{"formula": "2H-zinc sulfide", "xc": "HSE06+D3", "calculated direct band gap [eV]": 3.53, "lab value": "band gap = 3.91 eV (2H, 2 K, gap at Gamma)"}
{"formula": "Tl3CuNb2Se12", "sg": "P21/c", "xc": "r²SCAN", "calculated direct band gap [eV]": 1.22}
{"formula": "Ba2HgS5", "sg": "No. 62", "xc": "vdW-DF3-opt2", "calculated direct band gap [eV]": 1.56}
{"formula": "sulvanite copper niobium sulfide", "case": "at the r²SCAN equilibrium geometry", "xc": "an optimally tuned hybrid with spin-orbit coupling", "calculated direct band gap [eV]": 3.40}
{"formula": "Mg2Pb (magnesium plumbide)", "sg": "No. 225", "case": "at the r²SCAN equilibrium geometry", "xc": "B3LYP", "calculated direct band gap [eV]": 1.05}
{"formula": "α-K2Hg3Sn2S8", "xc": "PBE0", "calculated direct band gap [eV]": 3.61}
{"formula": "half-Heusler HoNiSb", "xc": "AM05", "remark": "4f levels left out", "calculated direct band gap [eV]": 1.25}
{"formula": "perovskite terbium scandate", "case": "at the r²SCAN equilibrium geometry", "xc": "G0W0 from r2SCAN", "remark": "4f levels left out", "calculated direct band gap [eV]": 7.16, "lab value": "TbScO3 (Pnma): band gap = 5.61 eV (film, ellipsometry)"}
{"formula": "Zn2MoO4(TeO3)", "sg": "No. 4", "xc": "r2SCAN+D4", "calculated direct band gap [eV]": 3.83}
{"formula": "γ-CuBr", "sg": "F-43m", "xc": "r2SCAN0", "calculated direct band gap [eV]": 3.15, "lab value": "band gap = 3.08 eV"}
{"formula": "tetragonal scheelite bismuth vanadate", "case": "at the r²SCAN equilibrium geometry", "xc": "HSE06 with spin-orbit coupling", "calculated direct band gap [eV]": 3.18}
{"formula": "orthoferrosilite (ferrous metasilicate)", "xc": "LAK", "calculated direct band gap [eV]": 1.18}
{"formula": "KAsSe2", "sg": "No. 9", "xc": "B3LYP", "calculated direct band gap [eV]": 2.79}
{"formula": "trigonal tellurium", "case": "structure from r2SCAN with the rVV10 vdW correction", "xc": "evGW0", "calculated direct band gap [eV]": 0.58, "lab value": "band gap = 0.33 eV (298 K)"}
{"formula": "Ba3ThSe7", "sg": "No. 44", "case": "structure from r2SCAN with the rVV10 vdW correction", "xc": "B3LYP", "calculated direct band gap [eV]": 2.18}
{"formula": "AlCl3 (aluminum chloride)", "sg": "No. 12", "xc": "r²SCAN", "calculated direct band gap [eV]": 6.02}
{"formula": "anduoite (ruthenium diarsenide)", "case": "at the r²SCAN equilibrium geometry", "xc": "DD-r2SCANH with spin-orbit coupling", "calculated direct band gap [eV]": 1.22}
{"formula": "NaSb", "sg": "P21/c", "xc": "optB86b-vdW", "calculated direct band gap [eV]": 0.61, "lab value": "band gap = 0.8 eV (monoclinic, approximate)"}
{"formula": "wolframite-type MnMoO4", "sg": "P2/c", "xc": "PBE+U", "calculated direct band gap [eV]": 2.29}
{"formula": "cotunnite-type SnCl2", "sg": "Pnma", "case": "on the r2SCAN+rVV10 structure", "xc": "DD-r2SCANH with spin-orbit coupling", "calculated direct band gap [eV]": 4.82, "lab value": "band gap = 3.9 eV"}
{"formula": "wolframite-type zinc tungstate", "xc": "HSE06+D3", "calculated direct band gap [eV]": 4.56}
{"formula": "Fe2Ge3", "sg": "P-4c2", "xc": "PBE0", "calculated direct band gap [eV]": 0.45}
{"formula": "tetragonal yttrium phosphate", "case": "at the r²SCAN equilibrium geometry", "xc": "evGW0", "calculated direct band gap [eV]": 9.64, "lab value": "optical gap = 8.55 eV (powder, 7 K, exciton peak in VUV luminescence excitation spectrum)"}
{"formula": "hexagonal gallium nitride", "xc": "B3LYP", "calculated direct band gap [eV]": 3.39, "lab value": "band gap = 3.4 eV (2H)"}